First-principles data

La<sub>8</sub>IrIn<sub>2</sub> (C2/m, monoclinic) by DFT-r2SCAN => elastic modulus c<sub>11</sub> 60.5 GPa, elastic modulus c<sub>12</sub> 28.7 GPa, elastic modulus c<sub>13</sub> 32.9 GPa, elastic modulus c<sub>22</sub> 69.2 GPa, elastic modulus c<sub>23</sub> 28.0 GPa, elastic modulus c<sub>33</sub> 77.6 GPa
BaCuZn<sub>2</sub>F<sub>8</sub> (P-1, triclinic) by DFT-r2SCAN => elastic modulus c<sub>44</sub> 23.2 GPa, elastic modulus c<sub>55</sub> 21.9 GPa, elastic modulus c<sub>66</sub> 23.5 GPa, elastic modulus c<sub>14</sub> -3.2 GPa, elastic modulus c<sub>15</sub> -9.3 GPa, elastic modulus c<sub>16</sub> -1.9 GPa
YNi2B2C (I4/mmm) by DFT-r2SCAN => elastic modulus c<sub>11</sub> 301 GPa, elastic modulus c<sub>12</sub> 146 GPa, elastic modulus c<sub>13</sub> 144 GPa, elastic modulus c<sub>33</sub> 283 GPa, elastic modulus c<sub>44</sub> 67.4 GPa, elastic modulus c<sub>66</sub> 138 GPa; vs expt.: C11 279.4 GPa (77 K, ultrasonic phase method), C12 145 GPa (single crystal, 300 K, ultrasonic time of flight), C13 125 GPa (single crystal, 300 K, resonant ultrasound spectroscopy), C33 261 GPa (single crystal, 300 K, resonant ultrasound spectroscopy), C44 67 GPa (300 K, time of flight), C66 140 GPa (77 K, ultrasonic phase method)
CoFe<sub>3</sub>Cr<sub>2</sub>(PO<sub>4</sub>)<sub>6</sub> (R3, rhombohedral) by r2SCAN+U => elastic modulus c<sub>15</sub> -1.1 GPa
CrRh<sub>6</sub>Cu (P4/mmm, tetragonal) by DFT-r2SCAN => elastic modulus c<sub>11</sub> 354 GPa, elastic modulus c<sub>12</sub> 187 GPa, elastic modulus c<sub>13</sub> 184 GPa, elastic modulus c<sub>33</sub> 354 GPa, elastic modulus c<sub>44</sub> 160 GPa, elastic modulus c<sub>66</sub> 169 GPa
BCAO (BaCo<sub>2</sub>(AsO<sub>4</sub>)<sub>2</sub>) (R-3, rhombohedral) by r2SCAN+U => elastic modulus c<sub>11</sub> 176 GPa, elastic modulus c<sub>12</sub> 71.7 GPa, elastic modulus c<sub>13</sub> 39.3 GPa, elastic modulus c<sub>33</sub> 57.8 GPa, elastic modulus c<sub>44</sub> 40.7 GPa, elastic modulus c<sub>14</sub> -6.6 GPa
SrMg<sub>2</sub>CuAu<sub>4</sub> (R-3m, rhombohedral) by DFT-r2SCAN => elastic modulus c<sub>11</sub> 110 GPa, elastic modulus c<sub>12</sub> 58.5 GPa, elastic modulus c<sub>13</sub> 52.3 GPa, elastic modulus c<sub>33</sub> 78.6 GPa, elastic modulus c<sub>44</sub> 21.8 GPa, elastic modulus c<sub>14</sub> -14.3 GPa
Sr<sub>2</sub>CuAs<sub>2</sub> (C2/m, monoclinic) by r2SCAN+rVV10 => elastic modulus c<sub>44</sub> 38.0 GPa, elastic modulus c<sub>55</sub> 47.1 GPa, elastic modulus c<sub>66</sub> 26.4 GPa, elastic modulus c<sub>15</sub> -10.8 GPa, elastic modulus c<sub>25</sub> -0.5 GPa, elastic modulus c<sub>35</sub> -2.2 GPa
C<sub>6</sub>H<sub>14</sub>Cl<sub>2</sub>MnN<sub>2</sub>O<sub>4</sub> (P2<sub>1</sub>, monoclinic) by r2SCAN+rVV10 => elastic modulus c<sub>46</sub> -1.0 GPa
CuInSnSe<sub>4</sub> (I-4, tetragonal) by r2SCAN+rVV10 => elastic modulus c<sub>11</sub> 50.9 GPa, elastic modulus c<sub>12</sub> 25.7 GPa, elastic modulus c<sub>13</sub> 30.9 GPa, elastic modulus c<sub>33</sub> 54.6 GPa, elastic modulus c<sub>44</sub> 27.9 GPa, elastic modulus c<sub>66</sub> 25.8 GPa
LaPt4In6 (I-42m) by DFT-r2SCAN => elastic modulus c<sub>11</sub> 194 GPa, elastic modulus c<sub>12</sub> 58.0 GPa, elastic modulus c<sub>13</sub> 63.1 GPa, elastic modulus c<sub>33</sub> 206 GPa, elastic modulus c<sub>44</sub> 49.4 GPa, elastic modulus c<sub>66</sub> 39.9 GPa
Pr2SiO4Te (P21/c) by DFT-r2SCAN => elastic modulus c<sub>46</sub> 0.5 GPa
Sr<sub>2</sub>Cu<sub>4</sub>SnAs<sub>3</sub> (P-4m2, tetragonal) by DFT-r2SCAN => elastic modulus c<sub>11</sub> 118 GPa, elastic modulus c<sub>12</sub> 55.3 GPa, elastic modulus c<sub>13</sub> 58.3 GPa, elastic modulus c<sub>33</sub> 126 GPa, elastic modulus c<sub>44</sub> 40.8 GPa, elastic modulus c<sub>66</sub> 41.1 GPa
Sr<sub>8</sub>PdPtAu<sub>2</sub> (P2/m, monoclinic) by DFT-r2SCAN => elastic modulus c<sub>44</sub> 13.4 GPa, elastic modulus c<sub>55</sub> 16.2 GPa, elastic modulus c<sub>66</sub> 10.1 GPa, elastic modulus c<sub>15</sub> 0.0 GPa, elastic modulus c<sub>25</sub> -0.2 GPa, elastic modulus c<sub>35</sub> -0.1 GPa
Mn<sub>2</sub>Rh<sub>4</sub>GaAl (P4/mmm, tetragonal) by DFT-r2SCAN => elastic modulus c<sub>11</sub> 337 GPa, elastic modulus c<sub>12</sub> 99.1 GPa, elastic modulus c<sub>13</sub> 160 GPa, elastic modulus c<sub>33</sub> 277 GPa, elastic modulus c<sub>44</sub> 119 GPa, elastic modulus c<sub>66</sub> 58.3 GPa
Mn<sub>3</sub>Rh<sub>4</sub>Ge (I4/mmm, tetragonal) by DFT-r2SCAN => elastic modulus c<sub>11</sub> 317 GPa, elastic modulus c<sub>12</sub> 108 GPa, elastic modulus c<sub>13</sub> 133 GPa, elastic modulus c<sub>33</sub> 287 GPa, elastic modulus c<sub>44</sub> 106 GPa, elastic modulus c<sub>66</sub> 76.6 GPa
C<sub>7</sub>H<sub>5</sub>NO<sub>5</sub>Pb (P2<sub>1</sub>/c, monoclinic) by r2SCAN+rVV10 => elastic modulus c<sub>44</sub> 4.7 GPa, elastic modulus c<sub>55</sub> 3.6 GPa, elastic modulus c<sub>66</sub> 18.3 GPa, elastic modulus c<sub>15</sub> 6.3 GPa, elastic modulus c<sub>25</sub> 2.2 GPa, elastic modulus c<sub>35</sub> 0.5 GPa
Ba2Zn4AlSi3 (P-4m2) by DFT-r2SCAN => elastic modulus c<sub>11</sub> 108 GPa, elastic modulus c<sub>12</sub> 37.3 GPa, elastic modulus c<sub>13</sub> 44.0 GPa, elastic modulus c<sub>33</sub> 107 GPa, elastic modulus c<sub>44</sub> 42.3 GPa, elastic modulus c<sub>66</sub> 46.6 GPa
Zr<sub>6</sub>AlSn<sub>2</sub> (P-62m, hexagonal) by DFT-r2SCAN => elastic modulus c<sub>11</sub> 195 GPa, elastic modulus c<sub>12</sub> 72.9 GPa, elastic modulus c<sub>13</sub> 80.7 GPa, elastic modulus c<sub>33</sub> 140 GPa, elastic modulus c<sub>44</sub> 71.9 GPa
LaFeGeSi (P2<sub>1</sub>/m, monoclinic) by DFT-r2SCAN => elastic modulus c<sub>44</sub> 61.9 GPa, elastic modulus c<sub>55</sub> 54.7 GPa, elastic modulus c<sub>66</sub> 61.1 GPa, elastic modulus c<sub>15</sub> -11.7 GPa, elastic modulus c<sub>25</sub> 17.4 GPa, elastic modulus c<sub>35</sub> -16.6 GPa
TiMnFeAl (F-43m, cubic) by DFT-r2SCAN => elastic modulus c<sub>11</sub> 165 GPa, elastic modulus c<sub>12</sub> 84.8 GPa, elastic modulus c<sub>44</sub> 97.8 GPa
C24H21F2NO3 (P1) by r2SCAN+rVV10 => elastic modulus c<sub>24</sub> 2.1 GPa, elastic modulus c<sub>25</sub> -1.1 GPa, elastic modulus c<sub>26</sub> -4.1 GPa, elastic modulus c<sub>34</sub> 1.6 GPa, elastic modulus c<sub>35</sub> 9.1 GPa, elastic modulus c<sub>36</sub> 0.1 GPa
Mg<sub>8</sub>ZnIn<sub>2</sub> (Immm, orthorhombic) by DFT-r2SCAN => elastic modulus c<sub>11</sub> 79.2 GPa, elastic modulus c<sub>12</sub> 31.7 GPa, elastic modulus c<sub>13</sub> 20.1 GPa, elastic modulus c<sub>22</sub> 62.7 GPa, elastic modulus c<sub>23</sub> 41.6 GPa, elastic modulus c<sub>33</sub> 67.8 GPa
Zr<sub>3</sub>C<sub>2</sub>N (C2/c, monoclinic) by DFT-r2SCAN => elastic modulus c<sub>11</sub> 482 GPa, elastic modulus c<sub>12</sub> 119 GPa, elastic modulus c<sub>13</sub> 123 GPa, elastic modulus c<sub>22</sub> 488 GPa, elastic modulus c<sub>23</sub> 124 GPa, elastic modulus c<sub>33</sub> 481 GPa
Co2Ge3O8 (C2/m) by r2SCAN+U => elastic modulus c<sub>11</sub> 225 GPa, elastic modulus c<sub>12</sub> 87.0 GPa, elastic modulus c<sub>13</sub> 111 GPa, elastic modulus c<sub>22</sub> 377 GPa, elastic modulus c<sub>23</sub> 126 GPa, elastic modulus c<sub>33</sub> 313 GPa
Cu<sub>2</sub>Al<sub>2</sub>Se<sub>3</sub>S (C2, monoclinic) by DFT-r2SCAN => elastic modulus c<sub>44</sub> 44.0 GPa, elastic modulus c<sub>55</sub> 29.3 GPa, elastic modulus c<sub>66</sub> 46.5 GPa, elastic modulus c<sub>15</sub> -11.1 GPa, elastic modulus c<sub>25</sub> 1.5 GPa, elastic modulus c<sub>35</sub> 12.3 GPa
HgZrF<sub>6</sub> (Fm-3m, cubic) by DFT-r2SCAN => elastic modulus c<sub>11</sub> 134 GPa, elastic modulus c<sub>12</sub> 39.6 GPa, elastic modulus c<sub>44</sub> 4.4 GPa
TcSO<sub>6</sub>F (P2<sub>1</sub>/c, monoclinic) by r2SCAN+rVV10 => elastic modulus c<sub>44</sub> 22.0 GPa, elastic modulus c<sub>55</sub> 11.8 GPa, elastic modulus c<sub>66</sub> 14.1 GPa, elastic modulus c<sub>15</sub> -1.5 GPa, elastic modulus c<sub>25</sub> 0.1 GPa, elastic modulus c<sub>35</sub> -3.1 GPa
PtRhO4 (P2/m) by DFT-r2SCAN => elastic modulus c<sub>46</sub> -15.1 GPa
Ba3SrPt2O9 (P-3m1) by DFT-r2SCAN => elastic modulus c<sub>11</sub> 204 GPa, elastic modulus c<sub>12</sub> 90.1 GPa, elastic modulus c<sub>13</sub> 87.7 GPa, elastic modulus c<sub>33</sub> 147 GPa, elastic modulus c<sub>44</sub> 68.0 GPa, elastic modulus c<sub>14</sub> -10.4 GPa
MnCu<sub>5</sub>Ge<sub>2</sub> (P4/mmm, tetragonal) by DFT-r2SCAN => elastic modulus c<sub>11</sub> 173 GPa, elastic modulus c<sub>12</sub> 93.1 GPa, elastic modulus c<sub>13</sub> 109 GPa, elastic modulus c<sub>33</sub> 174 GPa, elastic modulus c<sub>44</sub> 46.3 GPa, elastic modulus c<sub>66</sub> 55.7 GPa
Ba<sub>5</sub>P<sub>4</sub> (Cmce, orthorhombic) by r2SCAN+rVV10 => elastic modulus c<sub>44</sub> 16.1 GPa, elastic modulus c<sub>55</sub> 22.8 GPa, elastic modulus c<sub>66</sub> 11.3 GPa